Calculated properties

Mn3CrSiO7 (space group P63) by r2SCAN meta-GGA -> maximum site-projected spin moment 4.410 μ_B
CrFeBr$_6$, nanosheet, -1.6% in-plane biaxial strain by GGA-PBE (remark: not the ground state) -> maximum site-projected spin moment 3.792 μ_B, elastic strain energy 2.503 meV/atom, average in-plane stress σ$_{2D}$ (+ tensile, − compressive) -0.585 N/m
MnZnS$_2$ (space group P-3m1, trigonal) by GGA-PBEsol (remark: not the ground state) -> maximum site-projected spin moment 4.052 μ_B
Cr$_2$V$_2$O$_7$ (space group Ima2, orthorhombic) by r2SCAN meta-GGA -> maximum site-projected spin moment 3.630 μ_B
PrOCl (space group P4/nmm), +3% biaxial strain in the (001) plane by r2SCAN meta-GGA -> maximum site-projected spin moment 1.849 μ_B
NaMnF3 (space group Pm-3m) by r2SCAN meta-GGA (remark: not the ground state) -> maximum site-projected spin moment 4.620 μ_B
GdInO3 (space group P63cm) by PBE+U -> maximum site-projected spin moment 6.840 μ_B
KLaRu$_2$O$_6$ (space group P4/mmm, tetragonal), +2.4% [110]/[001] shear strain by GGA-PBEsol (remark: doubtful) -> maximum site-projected spin moment 0.188 μ_B
Ni$_3$TeO$_6$ (trinickel tellurate) (space group R3, rhombohedral), ferromagnetic (10-10) sheets with alternating magnetization by GGA-PBEsol -> maximum site-projected spin moment 1.446 μ_B, total energy relative to the FM-initialised calculation -40.90 meV per Ni atom; vs experimental value: Ni3TeO6 (R3): ordered moment = 2.03 μB (for Ni, neutron powder diffraction)
K4V2O7 (space group C2/m) by r2SCAN meta-GGA -> maximum site-projected spin moment 0.000 μ_B
Gd$_3$Pd$_4$Bi$_8$ (space group Pbam, orthorhombic) by PBE+U -> maximum site-projected spin moment 6.970 μ_B
Mo3ReS5Se3 (space group P3m1, no. 156), +1.6% (0001) biaxial strain by LAK -> maximum site-projected spin moment 1.005 μ_B
VWO5 (space group Pmn21), +2.4% biaxial strain in the (001) plane by LAK -> maximum site-projected spin moment 0.965 μ_B
VGeO$_4$ (space group I4$_1$md, tetragonal) by GGA-PBEsol -> maximum site-projected spin moment 0.988 μ_B
NaFeP$_2$S$_7$ (space group C2, monoclinic) by GGA-PBEsol -> maximum site-projected spin moment 0.922 μ_B
CdCoSe2 (space group Cm) by GGA-PBEsol -> maximum site-projected spin moment 1.858 μ_B
Ni4N (space group Pm-3m) by HSEsol -> maximum site-projected spin moment 0.847 μ_B
Rb$_2$NiV$_2$O$_7$ (space group P2$_1$2$_1$2, orthorhombic) by PBE+U -> maximum site-projected spin moment 1.790 μ_B
SrMnBi$_2$ (space group I-4m2, tetragonal), uniaxial strain ∥ [110]: +2.25% by GGA-PBEsol -> maximum site-projected spin moment 3.728 μ_B, elastic strain energy 3.423 meV/atom, uniaxial stress (+ tensile, − compressive) 1.751 GPa; vs experimental value: SrMnBi2 (I4/mmm): ordered moment = 3.75 μB (for Mn, at 10 K, by neutron diffraction, on a single crystal)
Na$_4$CoPd (space group Fmmm, orthorhombic) by GGA-PBE -> maximum site-projected spin moment 1.750 μ_B
Ni$_7$SnO$_{12}$ (space group R-3, rhombohedral) by PBE+U -> maximum site-projected spin moment 1.760 μ_B
antiperovskite MgCo$_3$C by PW91 -> maximum site-projected spin moment 0.392 μ_B
SbInNi$_2$O$_6$ (space group R3, rhombohedral), ε$_{biax}$ = +2% in the (0001) plane by GGA-PBE -> maximum site-projected spin moment 1.452 μ_B; vs experimental value: unstrained SbInNi2O6 (trigonal corundum-related Ni3TeO6 type, R3): ordered moment = 1.89 μB (for Ni, 1.7 K, neutron powder diffraction)
calcite-type iron(III) borate by PBE+U -> maximum site-projected spin moment 4.320 μ_B; vs experimental value: ordered moment = 4.7 μB (for Fe, 77 K)
AgCoSnO4 (space group Imma) by r2SCAN meta-GGA -> maximum site-projected spin moment 0.000 μ_B
Ca$_2$CoAlO$_5$ (space group Ima2, orthorhombic) by r2SCAN meta-GGA -> maximum site-projected spin moment 2.880 μ_B
NaFeSn$_2$O$_6$ (space group C2/c, monoclinic), ε$_{biax}$ = +1.6% in the (001) plane by LAK (remark: not the ground state) -> maximum site-projected spin moment 4.162 μ_B
Na$_2$MnO$_2$F (space group C2/m, monoclinic) by PBE+U -> maximum site-projected spin moment 3.860 μ_B
VMnP$_2$S$_6$ (space group C2, monoclinic) by rVV10 -> maximum site-projected spin moment 4.050 μ_B
spinel nickel orthogermanate by r2SCAN meta-GGA -> maximum site-projected spin moment 1.680 μ_B; vs experimental value: ordered moment = 2.2 μB (spinel, for Ni, neutron diffraction)
IrCoAl$_2$ (space group P2$_1$, monoclinic) by HSE06 hybrid DFT -> maximum site-projected spin moment 1.959 μ_B
BaPbMn$_2$O$_6$ (space group P-6m2, hexagonal) by DFT-LDA -> maximum site-projected spin moment 2.583 μ_B